DFT results

Calculations on orthorhombic TiSi3O8 (space group Cmmm) with GW (G0W0 from r2SCAN) yield a theoretical energy gap of 4.17 eV. Calculations on trigonal NaGeO6I (space group P312) with hybrid DFT (HSE06) yield an atomic volume of 12.6 Å³/atom. With hybrid DFT (HSE06), we obtain for Au2CuSbS4 (space group I-42m) a theoretical energy gap of 0.00 eV. With hybrid DFT (HSE06), we obtain for Cu3Sn2Pb (space group R32) an atomic volume of 19.7 Å³/atom. With LAK, we obtain for trigonal InSbSSe2 (space group P3m1) (remark: doubtful: it includes the strain energy of another functional's geometry) a formation energy of -0.44 eV per atom. With DFT (r2SCAN), we obtain for orthorhombic Ti2NbAl5 (space group Pmmm) a formation energy of -0.45 eV per atom. With DFT (LDA), we obtain for tetragonal BaSrPt (space group I4mm) a DOS within ~0.2 eV of E_F of 0.648 states/eV per atom. Calculations on chalcopyrite CuBS2 (+1% uniaxial strain parallel to [110]) with DFT-PBEsol yield a total (electronic + ionic) dielectric constant of 9.7. With vdW-DF3-opt2, we obtain for cubic ZrRuNiAl (space group F-43m) (remark: without LO-TO splitting) a maximum zone-center phonon frequency (no LO-TO splitting) of 280 cm^-1. With DFT (r2SCAN), we obtain for tetragonal BaMg4Ga2Pb (space group P4/mmm) a DOS within ~0.2 eV of E_F of 0.323 states/eV per atom. Experimentally, unstrained SiS2 (Ibam) has a volume of 24.65 Å³/atom (diffraction). Calculations on orthorhombic SiS2 (space group Ibam) (+3% uniaxial strain along [100]) with HSE06+D3 yield an atomic volume of 26.4 Å³/atom. With r2SCAN+D3(BJ), we obtain for rhombohedral SnVS4 (space group R3m) (lattice parameters set to SnMoS4 values) a net spin moment of 0.17 Bohr magnetons per atom. Calculations on orthorhombic InAl2B2N5 (space group Imm2) (-3% uniaxial strain parallel to [001]) with hybrid DFT (HSE06) yield a theoretical energy gap of 3.59 eV. Calculations on tetragonal WMo8 (space group I4/mmm) (+3.6% isotropic strain within the (100) plane) with PET-MAD-S 1.6 (machine-learned potential) (remark: without LO-TO splitting) yield a maximum zone-center phonon frequency (no LO-TO splitting) of 246 cm^-1. Calculations on cubic ScHfAl4 (space group F-43m) with hybrid DFT (HSE06) yield a B_0 of 109 GPa. Calculations on tetragonal TiVAs (space group P4/nmm) with DFT-PBEsol yield an elastic stiffness constant C33 of 237.4 GPa, an elastic stiffness constant C44 of 68.42 GPa, a polarization-averaged intraband plasma energy of 3.061 eV, a bare in-plane plasma frequency ω_p,ab of 3.430 eV, a c-axis unscreened plasma energy of 2.141 eV and an orientationally averaged ρλ figure of merit of 18.75 10⁻¹⁶ Ω m².